Simulation summary

As measured, AuGa2 (Fm-3m) has a = 6.08 Å (fluorite, 298 K). AuGa2 (Fm-3m) was studied in r2SCAN+D4, where its a-axis length equals 6.071 Å. Experiment gives Tb4GaSbS9 (Aea2) a = 13.53, b = 13.85, c = 14.05 Å (293 K, diffraction, on the paper's own axes). Within PBE0, Tb4GaSbS9 (Aea2) is found to have an a-axis length of 13.509 Å, a unit-cell parameter b of 13.873 Å and a c-axis lattice parameter of 14.150 Å. Rb4Ge(P2S6)2 (C2/c) was studied in MS2, where its a-axis length equals 12.576 Å, its unit-cell parameter b equals 8.239 Å, its c-axis lattice parameter equals 23.835 Å and its ∠(a, c) equals 101.17 deg. In the lab, TlBiS2 (R-3m) shows a = 4.15 Å (rhombohedral). Within PBE0, TlBiS2 (R-3m) is found to have an a-axis length of 4.117 Å and a c-axis lattice parameter of 22.341 Å. Within vdW-DF3-opt2, LiGdF4 (I41/a) is found to have an a-axis length of 5.218 Å and a c-axis lattice parameter of 10.971 Å. When CuAs2O4 (P42/mbc) is measured, a = 8.57 Å (trippkeite, X-ray powder diffraction). Within optB86b-vdW, trippkeite (CuAs2O4) is found to have an a-axis length of 8.652 Å and a c-axis lattice parameter of 5.588 Å. As measured, TbO2 (Fm-3m) has a = 5.22 Å (fluorite type). Within revPBE, fluorite TbO2 (Fm-3m) (4f electrons in the valence) is found to have an a-axis length of 5.354 Å. When CaSe (Fm-3m) is measured, a = 5.91 Å (rocksalt). rock-salt CaSe (Fm-3m) was studied in revTPSS, where its a-axis length equals 5.932 Å. Measurements on NiI2 (R-3m) find a = 3.892 Å (CdCl2 type). Within PBE+U, CdCl2-type NiI2 is found to have an a-axis length of 4.015 Å and a c-axis lattice parameter of 23.000 Å. Experimentally, NbC (Fm-3m) has a = 4.469 Å (NaCl type, 293 K). Within AM05, rock-salt NbC (Fm-3m) is found to have an a-axis length of 4.443 Å. Experiment gives PbBiO2Cl (Cmcm) a = 5.627, b = 12.425, c = 5.575 Å (diffraction, on the paper's own axes). Within PBE+D3, PbBiO2Cl (Cmcm) is found to have an a-axis length of 5.658 Å, a unit-cell parameter b of 12.348 Å and a c-axis lattice parameter of 5.608 Å. When K3YF6 (P21/c) is measured, a = 6.338, b = 6.543 Å (single crystal, single-crystal X-ray diffraction, on the paper's own axes). Within DFT (PBEsol), K3YF6 (P21/c) is found to have an a-axis length of 6.283 Å, a unit-cell parameter b of 6.538 Å, a c-axis lattice parameter of 10.853 Å and a ∠(a, c) of 124.26 deg.